Calculated properties

LiBi2NbO6 in P2_1/c, no. 14 / r2SCAN+D3(BJ) / volume: 12.6 Å³ per atom
rutile NbO2 in P4_2/mnm, no. 136 / r²SCAN / volume: 11.8 Å³ per atom [measured: NbO2 (I41/a): volume = 11.59 Å³/atom (diffraction)]
Pb5GeSn4 in R3m / GGA-PBEsol / volume: 36.8 Å³ per atom
ZrTi2SnS8 in C2/m / LDA / volume: 20.1 Å³ per atom